AlGa2Sb2P (Imm2) by LDA => electron effective mass 0.25 electron masses
NiPdFe (I4mm) by mBEEF => formation energy -0.1 eV per atom
SrIn2SnO6 (R-3) by PBEsol => electron effective mass 0.32 electron masses
ZnCsP (P-6m2), -0.8% uniaxial deformation along [1-100] by HSE06 => volume 29 Å³ per atom
Nb4ZrB6 (Cmmm), on the lattice of Nb4VB6 by r2SCAN => density of states within about 0.4 eV of the Fermi level 0.184 states/eV per atom
In4NaI5 (R-3m) by r2SCAN => hole mass (harmonic mean over directions) 0.349 m_e, shear modulus (Hill average) 6.21 GPa, Young's modulus (Hill average) 16.47 GPa, elastic constant C11 22.81 GPa, elastic constant C12 9.51 GPa
Zn3Hg2Te5 (R3m) by PET-MAD-S 1.6 (machine-learned potential) => elastic constant C44 17.04 GPa, Poisson's ratio (Hill average) 0.309, longitudinal speed of sound in a polycrystal 3.227 km/s, transverse speed of sound in a polycrystal 1.695 km/s, elastic Debye temperature 179.2 K
Ga2Al10AsP7Sb4 (Cm) by r2SCAN => lattice constant a 40.60 Å, lattice constant b 4.041 Å, lattice constant c 6.967 Å, density 3.504 g/cm³, mean distance to the nearest neighbour 2.438 Å, β of the conventional cell 99.86 °
Ga2Ru3B2 (Cmmm), using the Ru3Al2B2 cell parameters by HSE06 => density of states within about 0.2 eV of the Fermi level 0.250 states/eV per atom
Hf2ZrTiO8 (C2/m), +1.5% biaxial strain in the (001) plane, other dimensions held by PBEsol => calculated smallest direct gap 2.409 eV
InRbI4O12 (C2) by PBEsol => electron effective mass 1.73 electron masses
Cr5Sc (C2/m) by HSE06 => formation energy 1.2 eV per atom
SrCa4Bi2O2 (Pmm2) by r2SCAN => volume 25 Å³ per atom
CmS2 (P21/m), +1.6% uniaxial strain along [001] by HSE06 => magnetic moment 0.0 μB per atom
GaCoSc2 (P4/mmm) by PBEsol (remark: without LO-TO splitting) => highest zone-center phonon 278 cm⁻¹
CoSn4 (Ccce), on the lattice of AuSn4 by v2-sregTM => density of states within about 0.2 eV of the Fermi level 0.554 states/eV per atom
Pt2Si3 (P63/mmc), +2% (10-10) biaxial strain by r2SCAN => lattice constant c 12.26 Å, density 9.727 g/cm³, mean distance to the nearest neighbour 2.471 Å, shortest distance from Pt to its first shell of neighbours 2.428 Å, longest distance from Pt to its first shell of neighbours 2.765 Å, strain normal to the (10-10) plane -2.139 %; vs experimental value: Pt2Si3 (P63/mmc): a = 3.841, c = 11.924 Å (film, X-ray diffraction)
Sc2Se3 (Fddd) by LDA => calculated smallest direct gap 0.528 eV; vs experimental value: band gap 2.13 eV
Al2MgGeO6 (P-3m1), -1.6% (0001) biaxial strain by PET-OMAD-S+D3(BJ) (machine-learned potential) => volume 10 Å³ per atom
Lu4AsP3 (Pm-3m) by PBEsol => shear modulus (Hill average) 67.83 GPa, Young's modulus (Hill average) 163.5 GPa, elastic constant C11 231.5 GPa, elastic constant C12 22.79 GPa, elastic constant C44 50.49 GPa, Poisson's ratio (Hill average) 0.205
HfVS2Se2 (C2/m) by SCAN+rVV10 => density of states within about 0.2 eV of the Fermi level 0.307 states/eV per atom, spin polarisation near the Fermi level 72.17 %, largest spin moment on one atom 1.396 μB
phi-In2Ag (I4/mcm), +1.5% [110] uniaxial strain, lateral dimensions fixed by vdW-DF3-opt1 => density of states within about 0.2 eV of the Fermi level 0.414 states/eV per atom
MoTaSSe3 (P-3m1), under an applied pressure of 8 GPa by LDA => density of states within about 0.4 eV of the Fermi level 0.380 states/eV per atom
Ga3InB3As7 (R3m) by PET-MAD-S 1.6 (machine-learned potential) => bulk modulus 81 GPa